1. NiAl (nickel monoaluminide) [R-3m, rhombohedral]: PBEsol (remark: doubtful) c lattice constant 11.58 Å
2. TiOF (titanium(III) oxyfluoride) [R-3m, rhombohedral]: PBEsol (remark: doubtful) c lattice constant 17.31 Å
3. ZnCs3Cl5 [I4/mcm, tetragonal], +0.5% uniaxial strain along [100]: PBEsol c lattice constant 14.32 Å, mass per unit volume 3.554 g/cm^3, average distance from each atom to its closest neighbor 2.783 Å, minimum first-shell coordination distance d_min of Cs 3.386 Å, largest Cs–ligand distance in the first coordination shell 3.788 Å, average transverse strain -0.148 % [measured: unstrained ZnCs3Cl5 (I4/mcm): a = 9.242, c = 14.493 Å (292 K, diffraction)]
4. Al2AsP [R3m, rhombohedral], +1.5% biaxial strain in the (11-20) plane: PBEsol c lattice constant 39.21 Å, mass per unit volume 3.001 g/cm^3, average distance from each atom to its closest neighbor 2.414 Å, minimum first-shell coordination distance d_min of P 2.394 Å, largest P–ligand distance in the first coordination shell 2.424 Å, strain component in the direction normal to (11-20) -0.906 %
5. anatase TiO2 [I41/amd], -3% biaxial strain in the (100) plane: PBEsol c lattice constant 9.266 Å, mass per unit volume 4.048 g/cm^3, average distance from each atom to its closest neighbor 1.888 Å, minimum first-shell coordination distance d_min of Ti 1.876 Å, largest Ti–ligand distance in the first coordination shell 2.008 Å, strain component in the direction normal to (100) 2.446 % [measured: unstrained TiO2 (anatase, I41/amd): a = 3.784, c = 9.507 Å, density 3.89 g/cm³]
6. MnCuP [P4/nmm, tetragonal], -1.2% uniaxial strain along [100]: PBE c lattice constant 6.184 Å, mass per unit volume 6.655 g/cm^3, average distance from each atom to its closest neighbor 2.307 Å, minimum first-shell coordination distance d_min of Mn 2.246 Å, largest Mn–ligand distance in the first coordination shell 2.246 Å, average transverse strain 0.296 %
7. SiO2 (silica) [P6_222, hexagonal], +2% uniaxial strain along [11-20]: PBE c lattice constant 5.530 Å, mass per unit volume 2.355 g/cm^3, average distance from each atom to its closest neighbor 1.625 Å, minimum first-shell coordination distance d_min of Si 1.624 Å, largest Si–ligand distance in the first coordination shell 1.629 Å, average transverse strain -0.653 % [measured: unstrained SiO2 (high-quartz, P6422): a = 5.02, c = 5.48 Å (high-temperature form); unstrained SiO2 (β-quartz, P6222): density 2.53 g/cm³]
8. InScZrC [P-6m2, hexagonal], -1% biaxial strain in the (10-10) plane: r2SCAN c lattice constant 14.96 Å, mass per unit volume 5.998 g/cm^3, average distance from each atom to its closest neighbor 2.502 Å, minimum first-shell coordination distance d_min of Sc 2.324 Å, largest Sc–ligand distance in the first coordination shell 2.345 Å, strain component in the direction normal to (10-10) 0.508 %
9. CuInO2 (copper indium oxide) [P4mm, tetragonal], at 6 GPa: PBEsol (remark: doubtful) c lattice constant 2.958 Å, mass per unit volume 7.775 g/cm^3, (V − V0)/V0 -6.827 %
10. LuVAg [Fmm2]: PBEsol (remark: doubtful) c lattice constant 11.26 Å
11. CoTiSn [P63/mmc], +0.5% biaxial strain in the (10-10) plane: PBE c lattice constant 5.561 Å, mass per unit volume 7.908 g/cm^3, average distance from each atom to its closest neighbor 2.632 Å, minimum first-shell coordination distance d_min of Co 2.558 Å, largest Co–ligand distance in the first coordination shell 2.928 Å, strain component in the direction normal to (10-10) -0.512 %
12. Sr2AlNbO6 (strontium aluminum niobate) [P4/mmm, tetragonal], -1% biaxial strain in the (100) plane: r2SCAN c lattice constant 7.713 Å, mass per unit volume 5.473 g/cm^3, average distance from each atom to its closest neighbor 2.067 Å, minimum first-shell coordination distance d_min of O 1.914 Å, largest O–ligand distance in the first coordination shell 1.977 Å, strain component in the direction normal to (100) 0.585 %
13. K3CO3F [R-3c, rhombohedral], +1% biaxial strain in the (10-10) plane: PBE c lattice constant 16.59 Å, mass per unit volume 2.373 g/cm^3, average distance from each atom to its closest neighbor 1.973 Å, minimum first-shell coordination distance d_min of C 1.304 Å, largest C–ligand distance in the first coordination shell 1.304 Å, strain component in the direction normal to (10-10) -0.893 % [measured: unstrained K3CO3F (R-3c): a = 7.418, c = 16.392 Å]
14. Ge3ZrO8 [Amm2, orthorhombic]: PBE (remark: doubtful) c lattice constant 11.99 Å
15. Ru7B3 [P63mc], +1% biaxial strain in the (10-10) plane: r2SCAN c lattice constant 4.758 Å, mass per unit volume 10.68 g/cm^3, average distance from each atom to its closest neighbor 2.136 Å, minimum first-shell coordination distance d_min of Ru 2.123 Å, largest Ru–ligand distance in the first coordination shell 2.222 Å, strain component in the direction normal to (10-10) -0.908 % [measured: unstrained Ru7B3 (D10_2 (Fe3Th7 type), P63mc): a = 7.465, c = 4.715 Å; unstrained Ru7B3 (P63mc): density 10.789 g/cm³ (X-ray)]
16. SnTiBiNaO6 [R3, rhombohedral], -1% uniaxial strain along [11-20]: PBEsol c lattice constant 13.91 Å, mass per unit volume 6.733 g/cm^3, average distance from each atom to its closest neighbor 2.049 Å, minimum first-shell coordination distance d_min of Sn 2.024 Å, largest Sn–ligand distance in the first coordination shell 2.120 Å, average transverse strain 0.347 %